spinel Mn2TiO4 (Fd-3m): calculated and measured properties

Volume: calculated: r2SCAN+U 11.6 Å³/atom | lab: 11.67 Å³/atom (diffraction)
Net moment: calculated: r2SCAN+U 0 μB/atom | lab: 0.071 μB (saturation moment per atom, spinel, 4.2 K, saturation); 0.0643 μB (saturation moment per atom, spinel)
Density: calculated: r2SCAN+U 4.53 g/cm³ | lab: 4.49 g/cm³ (β, cubic spinel, X-ray density); 4.482 g/cm³ (β, cubic spinel, quenched to room temperature, pycnometry)